Calculated properties

Crystal, Space group, Case, Theory, Remark, Result, observed
IrPt2Fe, Pmmm, -, DFT (r2SCAN), not the ground state; doubtful, Hill shear modulus 91.48 GPa; Hill-averaged Young's modulus 245.4 GPa; Poisson's ratio from the Hill-averaged bulk and shear moduli 0.341; longitudinal wave speed cL in a polycrystal 4.550 km/s; shear sound speed (polycrystalline) 2.234 km/s; θD from elastic constants 306.6 K, -
Sr2AuAs, R-3m, -, M06-SX, -, theoretical smallest valence-to-conduction band gap at the same k-point 0.978 eV; directional harmonic mean hole mass ⟨1/mh*⟩⁻¹ 0.313 m₀, -
CuScAl4O8, R3m, -, TM, -, average electron effective mass 0.47 m₀, -
In2Ga2P3Bi, R3m, -, SG4, -, V/N 25.3 Å^3/atom, -
Ir6SiGe, I-42m, "+2.25% uniaxial strain along [001], other dimensions held", DFT (r2SCAN), -, average nearest-neighbor distance 2.504 Å; minimum first-shell distance around Si 2.452 Å; largest Si–ligand distance in the first coordination shell 2.632 Å, -
Sr3Ga3Ge2SbO14, P321, -, SOGGA, -, directional harmonic mean hole mass ⟨1/mh*⟩⁻¹ 4.759 m₀, -
Ba2Ag5BiS6, C2/m, -, DFT (r2SCAN), -, average electron effective mass 0.60 m₀, -
Ti4SbN2S, P-6m2, -, MACE-MPA-0 (machine-learned potential), -, C44 97.63 GPa; Poisson's ratio from the Hill-averaged bulk and shear moduli 0.274; longitudinal wave speed cL in a polycrystal 7.182 km/s; shear sound speed (polycrystalline) 4.008 km/s; θD from elastic constants 561.3 K, -
SrLi2Te2, I4/mmm, -, DFT (r2SCAN), doubtful, average electron effective mass 0.36 m₀, -
Mg4Zn3Ga, P4/mmm, -, SevenNet-l3i5 (machine-learned potential), -, formation energy from the elements -0.09 eV/atom, -
MnCo, Pmma, 8 GPa, HSE12, -, theoretical E_gap 0.00 eV, -
Ga4As2BiP, I-4, "(110) biaxial strain, ε = +0.8%", DFT (r2SCAN), -, V/N 24.4 Å^3/atom, -
MgScCu3Ag, R3m, -, hybrid DFT (HSE06), without LO-TO splitting, highest Γ-point phonon frequency 273 cm⁻¹, -
LiTaPtZn, F-43m, -, HSE12s, -, theoretical E_gap 1.39 eV, -
Mn7Al2, P-3m1, -, DFT (r2SCAN), doubtful, magnetization M 0.85 μ_B/atom, -
SiC, P-6m2, -, DFT (PBEsol), -, V/N 9.0 Å^3/atom, SiC (R3m): volume = 10.35 Å³/atom (diffraction)
NbNiAg, P63/mmc, -, DFT (PBEsol), -, formation energy from the elements 0.07 eV/atom, -
La2CuO2, I4/mmm, -, DFT (r2SCAN), -, product of resistivity and electron mean free path along the c direction 987.6 10⁻¹⁶ Ω m², -
In2Te, P-3m1, -, r2SCAN-L, doubtful, Fermi velocity averaged over the Fermi surface 6.761 10⁵ m/s, -
Pt3Rh, P-6m2, -, DFT (r2SCAN), -, c-axis electron-phonon resistivity at 300 K 38.94 μΩ-cm; electron-phonon coupling strength λ 0.751; electron mean free path at 300 K 2.561 nm, -
Zr2CoAl8, P4/mmm, -, DFT (r2SCAN), -, average DOS within approximately ±0.4 eV of the Fermi level 0.342 states/eV per atom, -
pyrite-type MgSe2, -, -, DFT (r2SCAN), -, V/N 22.5 Å^3/atom, -
Nb2W5, R-3m, "(0001) biaxial strain, ε = -0.5%", vdW-DF3-opt2, -, V/N 16.2 Å^3/atom, -
rock-salt HfN, Fm-3m, -, optB86b-vdW, -, V/N 11.5 Å^3/atom, volume = 11.53 Å³/atom (diffraction)
anatase-type TaNO, -, "(001) biaxial strain, ε = -0.75%", BEEF-vdW, -, V/N 13.4 Å^3/atom, unstrained TaNO (P21/c): volume = 10.76 Å³/atom (diffraction)
SrZnO2, R-3m, "(10-10) biaxial strain, ε = -1%", DFT (PBEsol), -, theoretical E_gap 2.39 eV, "SrZnO2 (Pnma): band gap = 3.95 eV (nanostructure, optical absorption edge)"
Hf4PtPd, P4/mmm, uniaxial strain ε = -2.4% along [001], PET-OMAD-S (machine-learned potential), -, V/N 18.8 Å^3/atom, -
ZrN, P-62m, -, hybrid DFT (HSE06), -, V/N 13.0 Å^3/atom, ZrN (Fm-3m): volume = 11.99 Å³/atom (diffraction)
Zn2Ge2P3As, C2, -, DFT (r2SCAN), -, lowest optical-branch frequency at the BZ center (negative for an imaginary mode) 92.50 cm⁻¹; direction-averaged optical dielectric constant 11.15; polarization-averaged long-wavelength refractive index 3.340, -
Pd, -, uniaxial strain ε = +0.8% along [111], DFT (PBEsol), -, phonon contribution to the basal-plane electrical resistivity at 300 K 7.922 μΩ-cm; c-axis electron-phonon resistivity at 300 K 8.263 μΩ-cm; electron-phonon coupling strength λ 0.330; electron mean free path at 300 K 7.620 nm, "unstrained Pd (Fm-3m): resistivity = 11 μΩ cm (bulk value), resistivity = 11 μΩ cm (293 K)"
Nb3MoS8, R3m, "+3% biaxial strain in the (0001) plane, other dimensions held", SOGGA11, -, average DOS within approximately ±0.4 eV of the Fermi level 0.698 states/eV per atom, -
NaSrIrH6, P3m1, -, DFT (PBEsol), without LO-TO splitting, highest Γ-point phonon frequency 2033 cm⁻¹, -